Simulation summary

We ran DFT (r2SCAN) on a 2D slab of Bi₂S₃ and found that its ionization potential is 6.64 eV. We ran DFT (PBEsol) on a 2D slab of AlIn₄GaTe₃Se₃ (ε_biax = -0.75% in plane) and found that its energy relative to the unstrained cell is 1.182 meV/atom and its mean in-plane stress, positive in tension is -0.550 N/m. When Sr2BiAsO6 (I4/m) (-3% biaxial strain in the (001) plane) is calculated with PET-OMat-S+D3(BJ) (machine-learned potential), the volume is 13.3 Å³/atom. When HfSi₂O₆ (C222, No. 21) is calculated with DFT-LDA, the calculated band gap is 4.79 eV. When LiAgCl₂ (R3m, No. 160) is calculated with PET-OMat-S+D3(BJ) (machine-learned potential), the volume is 22.6 Å³/atom. We ran PET-MAD-S 1.6+D3(BJ) (machine-learned potential) on AlP (R3̄m, No. 166) and found that its shear modulus (Hill average) is 39.37 GPa, its Young's modulus (Hill average) is 102.0 GPa, its elastic constant C11 is 140.1 GPa, its elastic constant C12 is 51.02 GPa, its elastic constant C13 is 44.60 GPa and its elastic constant C33 is 190.1 GPa. When MgZn₂Te₃ (P4̄m2, No. 115) is calculated with GLLB-SC, the calculated band gap is 2.56 eV. When kesterite Cu₂ZnGeTe₄ (ε_biax = -1.6% in the (001) plane) is calculated with MACE-MPA-0 (machine-learned potential), the volume is 28.0 Å³/atom. When VCoSi (Pnma, No. 62) (ε_biax = +3% in the (001) plane) is calculated with PET-OMAD-S (machine-learned potential), the volume is 12.1 Å³/atom. Measurements on unstrained VCoSi (Pnma) find a volume of 12.23 Å³/atom (293 K, diffraction). We ran PBEsol+D3(BJ) on Mg₃ZnSe₄ (Pm3̄m, No. 221) and found that its shear modulus (Hill average) is 47.79 GPa, its Young's modulus (Hill average) is 118.1 GPa, its elastic constant C11 is 149.3 GPa, its elastic constant C12 is 37.11 GPa, its elastic constant C44 is 42.95 GPa and its Poisson's ratio (Hill average) is 0.236. We ran DFT (PBE) on Hf₂CoNi₂Si₄ (Imm2, No. 44) (pressure: 2.5 GPa) and found that its lattice constant a is 3.864 Å, its lattice constant b is 6.476 Å, its lattice constant c is 10.98 Å, its density is 7.805 g/cm³, its mean distance to the nearest neighbour is 2.395 Å and its shortest distance from Co to its first shell of neighbours is 2.304 Å. When VHfTaC₃ (P3m1, No. 156) (ε_biax = +1.5% in the (0001) plane, all other strains zero) is calculated with DFT (PBE), the mean distance to the nearest neighbour is 2.216 Å, the shortest distance from C to its first shell of neighbours is 2.173 Å and the longest distance from C to its first shell of neighbours is 2.333 Å. We ran PBE0@PBE on a 2D slab of Pb₃BiSb₅Te₁₂ and found that its ionization potential is 5.71 eV. We ran MACE-MPA-0 (machine-learned potential) on Nb₂Ru₃Co₃ (P4̄m2, No. 115) and found that its volume is 13.7 Å³/atom. When SnGeO₄ (P4̄2₁m, No. 113) is calculated with MACE-MPA-0+D3(BJ) (machine-learned potential) (remark: without LO-TO splitting), the highest zone-center phonon is 772 cm-1. We ran DFT (PBE) on cubic CsPbBr₃ (+2.4% [110] uniaxial strain, lateral dimensions fixed) and found that its hole mass (harmonic mean over directions) is 0.195 m_e, its energy relative to the unstrained cell is 2.160 meV/atom and its uniaxial stress, positive in tension is 0.651 GPa. As measured, unstrained CsPbBr3 (Pnma) has a hole mass of 0.26 m_e (angle-resolved photoelectron spectroscopy). When AuLi (P6₃/mmc, No. 194) is calculated with PBE+D3(BJ), the density of states within about 0.2 eV of the Fermi level is 0.243 states/eV per atom and the mean Fermi velocity is 7.922 10⁵ m/s. When Al₃GaO₆ (R3̄, No. 148) (ordered R3̄ structure with 29% unlike-atom pairs) is calculated with DFT (PBEsol), the energy relative to the R3 order is 1.295 meV/atom. We ran DFT (PBEsol) on HfTa2C2Si (P-3m1) and found that its density of states within about 0.2 eV of the Fermi level is 0.578 states/eV per atom. We ran DFT-LDA on CoPt₂Ni (P3m1, No. 156) (remark: doubtful: it includes the strain energy of another functional's geometry) and found that its formation energy is 0.07 eV/atom. We ran DFT (PBE) on TaNbC₂ (Imm2, No. 44) (remark: doubtful: it includes the strain energy of another functional's geometry) and found that its formation energy is -0.21 eV/atom. We ran PBE+D3(BJ) on zinc-blende HgSe (F4̄3m, No. 216) and found that its volume is 29.6 Å³/atom. As measured, HgSe (F-43m) has a volume of 28.07 Å³/atom (diffraction). When W₃SnSe₅Te₃ (Pm, No. 6) is calculated with PBE+D3(BJ), the volume is 23.3 Å³/atom. When HfZr3C4 (P4/mmm) (+0.5% biaxial strain in the (001) plane) is calculated with DFT (PBE), the calculated band gap is 0.00 eV.